Computed values

With r2SCAN+rVV10, we obtain for BiRu2O5 in Pnma a volume of 11.2 Å³/atom. With DFT-r2SCAN, we obtain for tetragonal intermetallic Ti2MnFeRu4 in #123 a largest atomic moment of 3.49 μB, a magnetisation of 0.79 T, a size of the spin polarisation at Fermi level of 57 % and a lead of parallel spins over the best other order of 21 meV per magnetic atom. Calculations on ZrAg3Si in Cmcm (no spin) with DFT-r2SCAN yield a formation energy of -0.18 eV/atom. Calculations on triclinic BaAl2O3(TeO3) in #2 with DFT-r2SCAN yield a formation energy of -2.64 eV/atom. Calculations on monoclinic sodium terbium hafnium oxide Na3TbHfO5 in #12 with DFT-r2SCAN (remark: 4f moments left out) yield a magnetic moment of 0.00 μB/atom. Calculations on tetragonal intermetallic Mn2CoBe (2 2 1) in #136 with DFT-r2SCAN yield a surface energy of 2.10 J/m2. With DFT-r2SCAN, we obtain for monoclinic Be2GaAl5Si2N10 (1 0 0) in #4 a surface energy of 2.07 J/m2. With DFT-r2SCAN, we obtain for monoclinic intermetallic Ca4Lu2Mn3Al9 in #5 a largest atomic moment of 3.95 μB, a magnetisation of 0.00 T, a size of the spin polarisation at Fermi level of 0.00 % and a lead of parallel spins over the best other order of -143 meV per magnetic atom. Calculations on cubic sodium vanadium manganese hydride Na2VMnH6 in #225 with DFT-r2SCAN yield a formation energy of -0.21 eV/atom. Calculations on orthorhombic intermetallic MgZrFe2Co2 in #44 with DFT-r2SCAN yield a magnetic moment of 1.16 μB/atom. Experimentally, HfO2 (P21/c) has a volume of 11.53 Å³/atom (diffraction). Calculations on HfO2 in P21/m with r2SCAN+U yield a volume of 11.6 Å³/atom. With r2SCAN+U, we obtain for CuNiGeO4 in Imma a magnetic moment of 0.00 μB/atom.